Crystal & Space group & System & measured & Method & Remark & Total magnetic moment per atom [μB/atom] \\
\hline
Cu4CoPtNi2 & P4mm & - & - & LDA & - & 0.27 \\
HfVSe4 (hafnium vanadium selenide) & P2/m, no. 10 & (100) biaxial strain, ε = +0.75% & - & PBE+D3(BJ) & - & 0.19 \\
Mn2PCl & P-6m2 & - & - & PBE & - & 0.00 \\
intermetallic MoFeCu2 & Pmmm, no. 47 & cell parameters taken from MoFePt2 & - & PBEsol & - & 0.00 \\
MnFeGe (manganese iron germanide) & P6_3/mmc, no. 194 & (0001) biaxial strain, ε = +0.5% & - & LDA & - & 0.84 \\
paraelectric hexagonal YMnO3 & - & - & YMnO3 (hexagonal, P63cm): saturation moment per atom = 0.04 μB (in a saturating field, average per Mn over oxygen-deficient strained film on Al2O3 with coexisting ferromagnetic and antiferromagnetic regions, SQUID magnetometry) & revTPSS & - & 0.80 \\
BaTlVO4 (barium thallium vanadium oxide) & Pnma, no. 62 & - & - & PBE+U & - & 0.00 \\
CuVPCl & Fmm2, no. 42 & - & - & LDA & not the ground state & 0.00 \\
MnRhAg2 & Fm-3m & at 3 GPa & - & PBE & - & 1.16 \\
Ba2TiVO6 & C2/c & - & - & r²SCAN & - & 0.00 \\
Fe3Si (iron silicide) & Pm-3m, no. 221 & - & Fe3Si (Fm-3m): net moment = 1.2 μB/atom (roughly) & revTPSS & - & 1.57 \\
TaVCN & Pmm2, no. 25 & - & - & rVV10 & - & 0.02 \\
Mo4FeCoB4 (molybdenum iron cobalt boride) & P4/m, no. 83 & (110) biaxial strain, ε = +1% & - & PBE & - & 0.20 \\
LiCoO2 (lithium cobalt oxide) & P4/mmm, no. 123 & - & - & LDA+U & - & 0.87 \\
intermetallic NaMnBi & P4/nmm, no. 129 & +1.5% biaxial strain in (110), no Poisson relaxation & - & vdW-DF-cx & - & 0.00 \\
V5Si3 & P63/mcm & - & - & LAK & doubtful & 0.22 \\
CsTiOSe & Pmm2 & - & - & LDA & - & 0.20 \\
rocksalt GdN & - & (110) biaxial strain, ε = -1% & unstrained GdN (Fm-3m): saturation moment per atom = 3.5 μB & PBE & - & 3.50 \\
LaCrGe3 (lanthanum chromium germanide) & P6_3/mmc, no. 194 & - & saturation moment per atom = 0.25 μB (hexagonal) & vdW-DF-cx & - & 0.27 \\
intermetallic PtMn2 & Immm, no. 71 & - & - & PBE & not the ground state & 2.61 \\
intermetallic Ag3CuCo2Sn2 & Amm2, no. 38 & under uniaxial strain of +3% in the [100] direction & - & LDA & - & 0.26 \\
Fe & I4/mmm, no. 139 & - & Fe (bct, I4/mmm): saturation moment per atom = 2.2 μB (40 K, 0.8 nm film on MgO(001), Au capped, polarised neutron reflection) & LDA (VWN) & - & 0.00 \\
intermetallic Co2Cu & P4/mmm, no. 123 & - & - & PBE & - & 1.18 \\
Mn2PI & Cm, no. 8 & under uniaxial strain of -3% in the [100] direction & - & r²SCAN & - & 0.00 \\